First-principles data

At the r2SCAN+rVV10 level, Ca4GdO(BO3)3 [Cm] shows a cell length a of 8.050 Å, a lattice parameter b of 15.942 Å, a lattice parameter c of 3.539 Å and a β of 101.26 degrees. Experimentally, Ca4GdO(BO3)3 (Cm) has a = 8.105, b = 16.032, c = 3.56 Å (295 K, powder XRD, on the paper's own axes).

At the revPBE+D3 level, NiLa₃ [Pnma] shows a cell length a of 6.994 Å, a lattice parameter b of 9.972 Å and a lattice parameter c of 6.428 Å.

At the DFT-HSE06 level, HgCr2Se4 [Fd-3m] shows a calculated minimum direct band gap of 0.65 eV. Measurements on it find a band gap of 0.8 eV (295 K, optical absorption edge).

According to vdW-DF3-opt2, zircon-type yttrium chromate(V) has a cell length a of 7.110 Å and a lattice parameter c of 6.245 Å. Measurements on YCrO4 (I41/amd) find a = 7.089, c = 6.281 Å (zircon, 300 K, powder XRD).